First-principles data

| Compound | Symmetry | Case | Functional | Remark | Result | observed |
|---|---|---|---|---|---|---|
| amorphous-phase Ga2O3 | - | O atom (bonded to 3 Ga; 2.77 Å from the defect) (the lower in coupling of 2 such) at an O vacancy holding one H (charge +1; as H on metal; the missing O was bonded to 4 Ga; nearest metals Ga at 1.8 Å, Ga at 2.1 Å, Ga at 2.2 Å, Ga at 2.3 Å and Ga at 3.4 Å) | HSE06 on r²SCAN geometries | such values missed their lab check; a learned potential made the glass; the sign means little, as η is near 1 | C_Q(¹⁷O) -4.30 MHz | - |
| (100) surface of δ-ZnCl2 | - | reaction Zn* + Cl* + Hacac(g) → Zn(acac)* + HCl(g) at a top Zn atom (originally bonded to 4 Cl), 1.82 nm² surface cell | RPBE//r²SCAN+rVV10 | not checked against measurements | ΔE_uptake of the ligand 1.03 eV | - |
| gas-phase DEA reaction SnBr4 + e⁻ → SnBr3⁻ + Br | - | - | PBE0-D3(BJ)//ωB97X-D3(BJ) | not checked against measurements | thermodynamic threshold energy at 0 K -1.01 eV | - |
| metal-ferroelectric-metal stack of (111)-oriented Pca2_1 HfO2 and Ir(111) electrodes at zero bias | - | 6-cation-layer monodomain film, abrupt interfaces, face-centered cubic iridium strained to match, cubic fluorite as the polarization reference | RPBE on r²SCAN+rVV10 geometries | the same calculation in r2SCAN+rVV10 missed its lab check; includes any change in the interface's bonding | change in electron Schottky barrier height on polarization reversal (P away from minus toward the electrode) -0.13 eV | - |
| amorphous HfO2 surface bearing 6.7 OH groups per nm² | - | reaction [C6H5N]H* + Hf(OtBu)4 → [C6H5N]Hf(OtBu)3* + tBuOH (Hf(OtBu)4 = tetrakis(tert-butoxo)hafnium) at a full inhibitor layer of aniline (bound by aniline + OH* → C6H6N* + H2O; 4.2 per nm²), 1.19 nm² slab cell, gas phase at 10 Pa | transition-state theory on ωB97M-V//r²SCAN+rVV10 | not checked against measurements; crowded by its periodic images; from a constrained structure, not a true saddle; one patch of a glass that a learned potential made; the products lie above the transition state; with estimated vibrations | common logarithm of the forward reaction rate coefficient (per second, from the adsorbed state) at 250 °C -15.8 | - |
| substitutional Cl at the O site in a-InGaZnO with In:Ga:Zn = 4:1:1 | - | O site originally coordinated by Ga (2.07 Å) and three In (2.18, 2.19 and 2.20 Å) | HSE06 | a learned potential made the glass; not checked against measurements; one site in one model | reaction energy for filling the oxygen vacancy with ½Cl2 (charge state +2 → +1, Fermi level at the CBM, negative if favorable) -0.31 eV | - |
| Al(CH3O)I adsorbed on Al-terminated Al3Ta(110) | - | - | rev-vdW-DF2 | this method missed its lab check | energy of formation from Al(s), CH4(g), H2O(g), HI(g) and H2(g) -2.26 eV | - |
| HfO2 in the orthorhombic Pbcn structure with 3.12% Lu and 3.12% Nb substitution on the cation sublattice | - | fully relaxed Hf30LuNbO64 supercell, one special quasi-random structure | r²SCAN+rVV10 | - | mean Bader net atomic charge on lutetium 2.23 e; mean Bader net atomic charge on hafnium 2.74 e; mean Bader net atomic charge on niobium 2.91 e; mean Bader net atomic charge on oxygen -1.36 e | - |
| CsCl-type LiAg | Pm-3m | - | RPBE | - | a 3.2397 Å | a = 3.168 Å (X-ray diffraction) |
| conversion of adsorbed cyclic CCHCHCHCH into adsorbed CHCHCHCCH on NiSi2(111) with Si termination | - | - | optB88-vdW//rev-vdW-DF2 | the same calculation in rev-vdW-DF2 missed its lab check | intrinsic activation energy of the surface step, from the adsorbed reactant 1.89 eV | - |
| an adatom of Fe on free-standing monolayer 2H-WSe2 | - | - | HSE06 | such values missed their lab check | (+/0) thermodynamic transition level above the valence band edge 1.17 eV; (+/0) thermodynamic transition level below the conduction band edge 0.91 eV; CTL (+1/0) w.r.t. vacuum -4.31 eV; (0/-) thermodynamic transition level above the valence band edge 2.34 eV; (0/-) thermodynamic transition level below the conduction band edge -0.27 eV; CTL (0/-1) w.r.t. vacuum -3.13 eV | - |
| WF6/hydroxylated α-Al2O3(0001), bridging OH density 15.3 nm⁻² | - | not dissociated, surface concentration 0.73E14 cm-2 | RPA+rSE@PBEsol//r²SCAN+rVV10 | not checked against measurements; a bond of the surface opens | adsorption energy E_ads (negative = exothermic) -0.72 eV | - |
| the reaction CHCHCHCCH* → CHCHCHC* + CH* on Ni/Si-terminated NiSi(010) (axes b < a < c) | - | - | rev-vdW-DF2 | this method missed its lab check; the surface itself rearranges | intrinsic activation energy of the surface step, from the adsorbed reactant 1.32 eV | - |
| amorphous-phase InGaZnO4 | - | In atom (with a share of the trapped electrons; neighbours O at 2.17, 2.19, 2.26, 2.37 and 2.55 Å; nearest metal Ga at 2.79 Å; 3.07 Å from the defect) at interstitial H (charge -1; as a hydroxyl; nearest metals Ga at 2.6 Å, Zn at 2.6 Å, Zn at 2.8 Å, In at 2.9 Å and In at 3.1 Å) | r2SCAN | a learned potential made the glass; metals trap two of the electrons, and in HSE06 such forms are almost never as stable as charge +1 | defect-induced increase in the s-electron population of the atom's sphere 0.08 | - |
| gallium nitride | - | manganese atom occupying a gallium lattice site, most stable configuration of each charge state | HSE06 | not checked against measurements | relaxation volume ΔV_rel of the 0 charge state 1.4 Å3; biaxial strain coefficient of the formation energy, (001) plane, tensile strain positive, charge state q = 0 -81 meV/%; strain derivative of the defect formation energy for uniaxial stress along [100] (tensile strain positive), charge state 0, minimum over defect orientations -30 meV/%; strain derivative of the defect formation energy for uniaxial stress along [100] (tensile strain positive), charge state 0, maximum over defect orientations -23 meV/% | - |
| gaseous butylamine (BuNH2) | - | C atom (bonded to 2 H, N and C), free molecule | r²SCAN ΔSCF on r²SCAN+rVV10 geometries | - | C 1s XPS binding energy on the vacuum scale with single-line experimental calibration 291.27 eV; shift in C 1s core ionisation energy relative to carbon attached to 4 H in CH4 gas 0.42 eV; initial-state term of ΔE_B(C 1s) relative to C attached to 4 H in CH4 gas 1.08 eV; final-state contribution to the C 1s core-level shift relative to C bonded to 4 H in gas-phase CH4 -0.66 eV | - |
| Si–C scission (cluster: Si(CH3)2(OH)-CH3, model for: low-k OSG, etchant: aq. HF2⁻) | - | 3 additional explicit water molecules, 1 M etchant, direct pathway without adduct formation | PBE0-D3(BJ)/SMD//B3LYP-D4 | this method missed its lab check | Gibbs free energy of the reactant complex relative to the separated reactants at 25 °C 21.1 kJ/mol; Gibbs energy of the transition state relative to the separated reactants (Si-F forms, Si-C breaks and H transfer, 25 °C) 170.0 kJ/mol; G(product complex) − G(separated reactants) at 25 °C -74.6 kJ/mol | - |
| silicon | - | titanium in an interstitial position, charge +1, spin 3/2, about Td symmetry, nucleus: Ti with 10 Si at 2.47 to 2.77 Å, part of the defect and with the most spin | HSE06 | not checked against measurements | ⁴⁷Ti quadrupolar coupling constant 0.00 MHz | - |
| amorphous SiO2 surface bearing 4.1 OH groups per nm² | - | reaction O-H* + Hf(NMe2)4 → O-Hf(NMe2)3* + HNMe2 (Hf(NMe2)4 = tetrakis(dimethylamido)hafnium) at a full inhibitor layer of butyltrihydroxysilane (bound by Si(nBu)(OH)3 + H* → SiC4H11O2* + H2O; 2.8 per nm²), 1.45 nm² supercell | r²SCAN+rVV10 | not checked against measurements; an unconfirmed saddle; one patch of a glass that a learned potential made; the slab has a lower form | ΔE‡ relative to the separated reactants -0.41 eV; barrier height measured from the adsorbed state 0.98 eV | - |
| ruthenium | P6_3/mmc, #194 | nitrogen in an interstitial position, minimum-energy position, CN = 6 (N–Ru), via dissociation of NH3 into dissolved N and free H2 | RPBE on rescaled r²SCAN geometries | the same calculation in r2SCAN missed its lab check on heats of solution | solution energy without ZPE correction 2.93 eV; dissolution energy with r2SCAN zero-point correction 2.52 eV | - |
| Σ73 (1 1 12)[1-10] symmetric tilt grain boundary in bcc W | - | - | PBEsol | not checked against measurements; may depend on the cell's size | separation work 6.48 J m⁻² | - |
| Co(NO)/CoSi(100) with mixed Co/Si termination | - | - | rev-vdW-DF2 | - | closest Co(ads)–Si(surf) contact 2.18 Å; nearest-neighbor distance from adsorbate Co to surface Co 2.37 Å; closest N(ads)–Co(surf) contact 1.80 Å; cobalt–nitrogen bond length in the adsorbate 1.78 Å; nitrogen–oxygen bond length in the adsorbate 1.20 Å | - |
| tetragonal PbTiO3, 180° DW, (100) wall plane, V_O at the wall | - | epitaxially strained to SrTiO3 (a and b fixed), charge state q = +2, defect at fractional coordinates (0.5, 0, 0.5) of the non-polar parent cell, one defect per 65 Å² of wall, planar wall motion | HSE06 on r²SCAN+rVV10 geometries | not checked against measurements; uncorrected for its images' field, which can attract the wall; may not be converged with the cell's length | E_b (wall step through the defect, easier direction) 0.547 eV; activation energy of the single wall step that crosses the defect, taken in the harder direction 0.548 eV; ΔE_barrier for the DW to pass the defect, overall, easier direction 0.639 eV; overall activation energy for the domain wall to cross the defect, harder direction 0.642 eV | - |
| barium platinum antimonide BaPtSb | P-6m2, #187 | r2SCAN-relaxed structure | r²SCAN+SOC | without dispersion, so weakly bound layers or chains may lie too far apart | ballistic conductance per unit area across the (0001) plane 0.159 ×10¹⁵ S/m²; ballistic conductance per unit area across the (10-10) plane 0.493 ×10¹⁵ S/m²; ballistic conductance per unit area across the (11-20) plane 0.509 ×10¹⁵ S/m²; ballistic conductance per unit area across the (10-11) plane 0.412 ×10¹⁵ S/m² | - |